Computed values

As measured, La2O3 (P-3m1) has a highest zone-centre phonon of 408 cm⁻¹ (single crystal, Raman spectroscopy).
Task: estimate the DFT-PBE result for hexagonal La2O3 (remark: without LO-TO splitting).
Answer: highest zone-center phonon frequency 427 cm-1

As measured, HfO4Si (I41/amd) has a volume of 10.73 Å³/atom (diffraction).
Q: What does DFT-r2SCAN give for HfO4Si (space group No. 46)?
A: The volume is 24.9 Å³/atom.

Q: What does EAM (force field) give for Au5Ni3 (space group No. 99) (remark: without LO-TO splitting)?
A: The highest zone-center phonon frequency is 229 cm-1.

Task: estimate the DFT-PBEsol result for Al2BO6Y (space group No. 155) (at the lattice parameters of LaAl2BO6).
Answer: mean distance to the nearest neighbour 1.701 Å and mean distance from the Y site to its 3 nearest neighbours 2.075 Å

In the lab, unstrained BaBiO3 (C2/m) shows a volume of 16.35 Å³/atom (diffraction).
Q: What does PET-OMAD-S (machine-learned potential) give for monoclinic BaBiO3 (space group C2/m) (-0.5% uniaxial strain along [010])?
A: The volume is 16.4 Å³/atom.

Q: What does DFT-PBE give for ordered Cd0.2Hg0.8S (space group No. 119) (ε_[110] = +1.5%, uniaxial)?
A: The energy relative to the unstrained cell is 0.428 meV/atom and the uniaxial stress, positive in tension is 0.372 GPa.

Task: estimate the WC result for LiPSe2 (space group C2/m).
Answer: shear modulus (Hill average) 19.38 GPa, Young's modulus (Hill average) 46.93 GPa, energy relative to the Cc structure 18.99 meV/atom, Poisson's ratio (Hill average) 0.211, longitudinal speed of sound in a polycrystal 3.629 km/s and transverse speed of sound in a polycrystal 2.197 km/s

Task: estimate the DFT-PBEsol result for Ca2H3O6P (space group No. 189) (ε_[0001] = +2.4%, uniaxial).
Answer: computed smallest direct gap 1.352 eV

Experiment gives MgSe (zinc blende, F-43m) a band gap of 4.05 eV (300 K).
Task: estimate the GW (G0W0@PBEsol) result for rock-salt MgSe (space group Fm-3m).
Answer: computed band gap 3.00 eV

Task: estimate the DFT-HSE06 result for spinel In2MnO4 (+0.75% equibiaxial strain in (001)).
Answer: net magnetic moment 0.00 μB/atom

Task: estimate the DFT-PBE result for NiPtSi2 (space group No. 4) (+3% equibiaxial strain in (001)).
Answer: volume 14.1 Å³/atom

Q: What does DFT-PBEsol give for ordered Ba0.25Sr0.75SiN2 (space group No. 8) (+3% equibiaxial strain in (001))?
A: The computed smallest direct gap is 2.541 eV.

Task: estimate the DFT-PBEsol result for AlO3Sc (space group No. 12).
Answer: mean electron effective mass 1.31 m_e

Task: estimate the HSE06@PBE result for ordered W0.25Mo0.75S1.5Se0.5 (space group No. 8) (external pressure of 3 GPa).
Answer: computed smallest direct gap 1.904 eV

Experimentally, S2Ti (P-3m1) has a Debye temperature of 234 K (powder, calorimetric, from T^3 term, counting one atom per formula unit, low-temperature heat capacity).
Task: estimate the DFT-r2SCAN result for cubic S2Ti (space group No. 227).
Answer: longitudinal speed of sound in a polycrystal 5.606 km/s, transverse speed of sound in a polycrystal 3.286 km/s and elastic Debye temperature 401.8 K

Experimentally, Fe0.5Ni0.5 (alloy, Fm-3m) has a saturation moment per atom of 1.65 μB (magnetisation).
Q: What does WC give for FeNi (space group No. 221)?
A: The net magnetic moment is 1.75 μB/atom.